Calculated properties

[DFT-LDA] AuSn2 (space group R-3m): atomic volume = 24.2 Å^3/atom [measured: AuSn2 (Pbca): volume = 23.88 Å³/atom (diffraction)]
[PBEsol+D3(BJ)] chalcopyrite ZnGeAs2, -3% uniaxial strain along [100]: atomic volume = 21.6 Å^3/atom [measured: unstrained ZnGeAs2 (I-42d): volume = 22.40 Å³/atom (diffraction)]
[HISS] Au2CrO2 (space group P-3m1, No. 164), +1% biaxial strain in the (0001) plane: atomic volume = 13.2 Å^3/atom
[BLYP] Hf2VMo2 (space group R-3m, No. 166): atomic volume = 18.2 Å^3/atom
[DFT (r2SCAN)] Sc3N2 (space group P-3m1): formation energy per atom = -1.77 eV per atom
[r²SCAN+D4] t-Se: atomic volume = 27.5 Å^3/atom [measured: volume = 27.10 Å³/atom (diffraction)]
[DFT (PBEsol)] BaCa4Cd (space group P4/mmm, No. 123): near-Fermi-level density of states (DOS, window half-width ≈ 0.2 eV) = 1.150 states/eV per atom, G_VRH = 10.32 GPa, Young's modulus E in the Hill approximation = 26.14 GPa, second-order elastic constant C11 = 33.65 GPa, second-order elastic constant C12 = 8.81 GPa, second-order elastic constant C13 = 14.86 GPa
[MACE-MPA-0 (machine-learned potential)] Hf3Fe2Ni (space group P4/mmm): second-order elastic constant C44 = 53.49 GPa, polycrystalline Poisson's ratio ν (Hill average) = 0.302, polycrystalline longitudinal sound velocity = 4.146 km/s, transverse elastic wave velocity in the polycrystal = 2.209 km/s, Debye temperature derived from elastic moduli = 294.0 K